rhombohedral Sn3Ge2SiN8 (space group R3m), at 6 GPa by PET-OMat-S (machine-learned potential) -> volume 11.2 Å³/atom
Zr3InN (space group Pmmm) by PET-OMAD-S (machine-learned potential) -> volume 18.2 Å³/atom
tetragonal Na2CuSbS4 (space group I-42m) by DFT-r2SCAN -> volume 24.3 Å³/atom
CdSnSeO6 (space group P312) by DFT-r2SCAN -> volume 12.1 Å³/atom
tetragonal TiSnO4 (space group I-4m2), +1.5% biaxial strain in the (001) plane by rigid-ion Morse (force field) -> volume 12.5 Å³/atom
hcp cadmium, at 1.5 GPa by DFT-r2SCAN -> volume 21.4 Å³/atom; vs experimental value: Cd (P63/mmc) at ambient pressure: volume 21.59 Å³/atom (diffraction)
hexagonal gallium(III) sulfide, +1% biaxial strain in the (0001) plane by DFT-r2SCAN -> volume 22.3 Å³/atom; vs experimental value: unstrained Ga2S3 (Cc): volume 21.34 Å³/atom (294 K, diffraction)
tetragonal MnZnTe2 (space group P-4m2) by r²SCAN+rVV10 -> volume 28.0 Å³/atom